Calculated properties

Q: What does r2SCAN give for KMn7O12 in Im-3?
A: The crystal density is 5.18 g/cm^3, the decomposition energy (negative if stable) is 35 meV per atom, the cohesive energy is 4.93 eV/atom and the N(EF) is 0.20 per eV per atom.

Task: estimate the r2SCAN result for ZnNiMn in Cmcm.
Answer: bulk modulus B 140 GPa

Q: What does Boltzmann equation in the hybrid HSE06 give for MgSnN2 in Pna21?
A: The relative coherence contribution to the lattice thermal conductivity at 300 K (BTE, HSE06) is 0.20 %, the κL,max/κL,min at 300 K (HSE06, BTE) is 1.09, the smallest principal value of the HSE06 BTE lattice thermal conductivity tensor at 300 K is 44.91 W/(m·K), the average phonon linewidth as a percentage of frequency at 300 K from a BTE calculation at the HSE06 level is 0.36 % and the HSE06 lattice thermal conductivity κ_lat at 300 K, averaged over x, y and z is 46.7 W/(m·K).

Task: estimate the Boltzmann equation in r2SCAN+rVV10 result for chalcopyrite MgSiN2 in I-42d (temperature: 300).
Answer: direction-averaged lattice contribution to the thermal conductivity at 300 K from Boltzmann transport theory at the r2SCAN level 64.50 W/(m·K), minimum over directions of the lattice thermal conductivity (LTC) at 300 K using r²SCAN with a dispersion correction 59.4 W/(m·K), anisotropy factor κ_lat(max)/κ_lat(min) at T = 300 K from the BTE with the r2SCAN meta-GGA 1.13, mean relative phonon linewidth at 300 K (BTE, r2SCAN) 0.36 % and coherence fraction κC/(κP + κC) at 300 K from r2SCAN BTE calculations 0.53 %
As measured, MgSiN2 (Pna21) has a thermal conductivity of 23 W/(m K) (polycrystal, 300 K).

Task: estimate the r2SCAN result for Sc2Si4O11 in C222_1.
Answer: shear modulus 63 GPa and elastic modulus (E) 161 GPa

Q: What does r2SCAN give for TiAlCs2O3N in R3?
A: The magnetic moment per atom is 0.00 μB/atom.

Q: What does r2SCAN give for ZrHfC in R-3m?
A: The magnetic moment per atom is 0.00 μB/atom.

Task: estimate the PBEsol result for CrB in Cmcm.
Answer: crystal density 6.41 g/cm^3, decomposition energy (negative if stable) 10 meV per atom and N(EF) 0.67 per eV per atom
In experiments on it, the density is 6.17 g/cm³ (orthorhombic).

Task: estimate the Boltzmann equation in r2SCAN+rVV10 result for DySi3O in P2_1/m.
Answer: coherence fraction κC/(κP + κC) at 300 K from r2SCAN BTE calculations 2.42 %, maximum-to-minimum directional phonon thermal conductivity ratio at 300 K from vdW-corrected r²SCAN 8.3, minimum over directions of the lattice thermal conductivity (LTC) at 300 K using r²SCAN with a dispersion correction 2.29 W/(m·K), average frequency-normalised phonon broadening at 300 K from r2SCAN including dispersion interactions 0.8 % and direction-averaged lattice contribution to the thermal conductivity at 300 K from Boltzmann transport theory at the r2SCAN level 10.66 W/(m·K)

Q: What does HSE06 give for orthorhombic InS in Pnnm?
A: The computed band gap is 1.80 eV.
As measured, it has a band gap of 1.9 eV (orthorhombic).

Q: What does r2SCAN give for SnCdKRb in Pmmn?
A: The crystal density is 3.69 g/cm^3, the decomposition energy (negative if stable) is 4 meV per atom and the cohesive energy is 1.76 eV/atom.

Q: What does DD-RSH-CAM with spin-orbit coupling give for RhGaO3 in P6_3/mmc?
A: The computed band gap is 4.11 eV.